Calculated properties

We ran HISS on trigonal C₃N₃NbTi₅ (P3m1) and found that its atomic volume is 9.7 Å^3/atom. We ran r²SCAN on tetragonal ordered Ge₀.₁₂₅Si₀.₈₇₅ (P4̄m2) (-3% uniaxial strain parallel to [001]) and found that its atomic volume is 20.1 Å^3/atom. We ran HSE12s on wolframite InO₄Ta (P2/c) and found that its atomic volume is 11.9 Å^3/atom. Experimentally, it has a volume of 11.98 Å³/atom (diffraction). When tetragonal AlBaPdSi₂ (I4̄m2) is calculated with DFT-LDA, the atomic volume is 19.2 Å^3/atom. When monoclinic Al₃Co₂Ni (C2/m) is calculated with DFT-LDA, the atomic volume is 11.4 Å^3/atom. We ran r2SCAN+D3(BJ)-ATM on Sr2GeO4 (Ama2) and found that its atomic volume is 15.3 Å^3/atom. We ran GGA-PBEsol on cubic HgNi (Pm3̄m) (biaxially strained by -1.5% in the (001) plane) and found that its atomic volume is 14.7 Å^3/atom. When unstrained HgNi (P4/mmm) is measured, the volume is 13.98 Å³/atom (diffraction). We ran GFN1-xTB (tight binding) on rhombohedral ordered AlP₀.₂As₀.₆Sb₀.₂ (R3m) and found that its atomic volume is 22.3 Å^3/atom. When monoclinic ordered SnS₀.₅Se₀.₅ (C2/m) is calculated with r2SCAN+rVV10+SOC, the atomic volume is 25.4 Å^3/atom. We ran rev-vdW-DF2 on tetragonal AuCa₂Pd (P4/mmm) and found that its atomic volume is 22.5 Å^3/atom. We ran GGA-PBEsol on AgZn2Al3 (P2/m) and found that its atomic volume is 15.7 Å^3/atom. When rhombohedral CsS₂Y (R3m) is calculated with rSCAN, the atomic volume is 29.1 Å^3/atom. We ran GGA-PBEsol on BiAsO4 (I41/a) and found that its atomic volume is 12.7 Å^3/atom. Measurements on it find a volume of 12.58 Å³/atom (diffraction). We ran r²SCAN on MgCd2HgSe4 (I-42m) (+2.4% biaxial strain in the (001) plane) and found that its atomic volume is 28.7 Å^3/atom. We ran PET-OMat-S (machine-learned potential) on tetragonal AgGaZr₄ (I422) and found that its atomic volume is 21.0 Å^3/atom. We ran EAM (force field) on trigonal Al₂CuPt₃ (P3m1) (remark: doubtful: it relaxed to a cell whose proportions differ from the given one's by over 8%) and found that its atomic volume is 14.6 Å^3/atom. We ran PET-OMat-S+D3(BJ) (machine-learned potential) on SiF4 (I-43m) (at 2 GPa) and found that its atomic volume is 13.8 Å^3/atom. Experimentally, SiF4 (I-43m) at ambient pressure has a volume of 15.83 Å³/atom (diffraction). When monoclinic Al₃InN₃P (Pm) (biaxially strained by -0.75% in the (001) plane) is calculated with SevenNet-0+D3(BJ) (machine-learned potential), the atomic volume is 13.7 Å^3/atom. We ran PET-OMat-S+D3(BJ) (machine-learned potential) on rhombohedral ordered SrS₀.₅Se₀.₅ (R3m) and found that its atomic volume is 28.6 Å^3/atom. When Y2ZrScP2 (Immm) is calculated with r²SCAN, the atomic volume is 20.9 Å^3/atom. We ran GGA-PBEsol on trigonal BiIn₄P₂Sb (P3m1) and found that its atomic volume is 30.5 Å^3/atom. When ZrPdGe (P63mc) is calculated with r²SCAN, the atomic volume is 17.8 Å^3/atom. We ran r2SCAN+D3(BJ) on scheelite NbO₄Y (+0.75% uniaxial strain parallel to [001]) and found that its atomic volume is 12.3 Å^3/atom. Experimentally, unstrained NbO4Y (C2/c) has a volume of 12.36 Å³/atom (diffraction). When Au (+3% uniaxial strain parallel to [110]) is calculated with WC, the atomic volume is 17.3 Å^3/atom. Experiment gives unstrained Au (Fm-3m) a volume of 16.96 Å³/atom (diffraction). When orthorhombic Mn₂Mo (Fmmm) is calculated with GGA-PBEsol, the atomic volume is 12.4 Å^3/atom. We ran rVV10 on rhombohedral Bi₂GeTe₄ (R3̄m) and found that its atomic volume is 33.9 Å^3/atom. Experiment gives it a volume of 29.61 Å³/atom (diffraction). When rhombohedral Cs₃F₄Tl (R3m) (biaxially strained by -1% in the (0001) plane) is calculated with TM, the atomic volume is 25.2 Å^3/atom. We ran r²SCAN on triclinic Bi₄O₇ (P1̄) (biaxially strained by +2% in the (001) plane) and found that its atomic volume is 16.1 Å^3/atom. Experimentally, unstrained Bi4O7 (P-1) has a volume of 15.47 Å³/atom (diffraction). We ran r2SCAN+D3(BJ) on tetragonal BGa₃Sb₄ (P4̄m2) and found that its atomic volume is 25.6 Å^3/atom. We ran PET-OMat-S (machine-learned potential) on rhombohedral ordered Mg₀.₂Cd₀.₂Hg₀.₆S (R3m) and found that its atomic volume is 26.0 Å^3/atom. When monoclinic ordered BaSn₀.₅Ge₀.₅O₃ (P2₁) is calculated with r²SCAN, the atomic volume is 17.8 Å^3/atom. When Cd2SeTe (P3m1) is calculated with r²SCAN, the atomic volume is 32.0 Å^3/atom.